EuSbF8 (P21/m); DFT (r2SCAN); mean atomic volume 14.1 Å^3/atom
Re3Tm2Si5 (P4/mnc); DFT (r2SCAN); mean atomic volume 16.2 Å^3/atom
BaAc2Mn2O7 (I4/mmm); r2SCAN+U; mean atomic volume 14.0 Å^3/atom
Ca2NiIr3Sb4 (P-4m2); DFT (r2SCAN); mean atomic volume 21.2 Å^3/atom
Ir3Ge (I4/mcm); DFT (r2SCAN); mean atomic volume 14.3 Å^3/atom
PtZrHf (Fmmm); DFT (r2SCAN); mean atomic volume 20.0 Å^3/atom
BiPbCs2 (Pbcm); r2SCAN+rVV10; mean atomic volume 45.0 Å^3/atom
NpCuLi4O6 (C2); DFT (r2SCAN); mean atomic volume 9.7 Å^3/atom
Heusler GaPd2Sc; DFT (r2SCAN); mean atomic volume 15.9 Å^3/atom [measured: volume = 15.97 Å³/atom (diffraction)]
Ag2Sr8Si (Cm); DFT (r2SCAN); mean atomic volume 41.9 Å^3/atom
V2NbRbO8 (Pnma); DFT (r2SCAN); mean atomic volume 15.8 Å^3/atom
Pd6Au5Zn (Cmmm); DFT (r2SCAN); mean atomic volume 15.9 Å^3/atom
TlY2F7 (Cmmm); DFT (r2SCAN); mean atomic volume 17.2 Å^3/atom
V3Mo3B4 (Amm2); DFT (r2SCAN); mean atomic volume 10.5 Å^3/atom
DyLiFr2I6 (Fm-3m); r2SCAN+rVV10; mean atomic volume 42.0 Å^3/atom
NpPdBaTe3 (P21/m); r2SCAN+rVV10; mean atomic volume 33.6 Å^3/atom
PuPoO4 (I41/amd); DFT (r2SCAN); mean atomic volume 13.3 Å^3/atom
CoMnZrP2 (I-4m2); DFT (r2SCAN); mean atomic volume 12.8 Å^3/atom
Pd2ScSr (P4/mmm); DFT (r2SCAN); mean atomic volume 21.4 Å^3/atom
PtGeTe (Pbca); DFT (r2SCAN); mean atomic volume 21.3 Å^3/atom
La2Te3 (Pnma); r2SCAN+rVV10; mean atomic volume 34.2 Å^3/atom
C16H23N3O5 (P1); r2SCAN+rVV10; mean atomic volume 8.4 Å^3/atom [measured: volume = 8.88 Å³/atom (120 K, diffraction)]
Ba5InGa2 (I4/mcm); DFT (r2SCAN); mean atomic volume 42.5 Å^3/atom
V3La5O7Se6 (Pmmn); DFT (r2SCAN); mean atomic volume 17.9 Å^3/atom [measured: volume = 17.71 Å³/atom (293 K, diffraction)]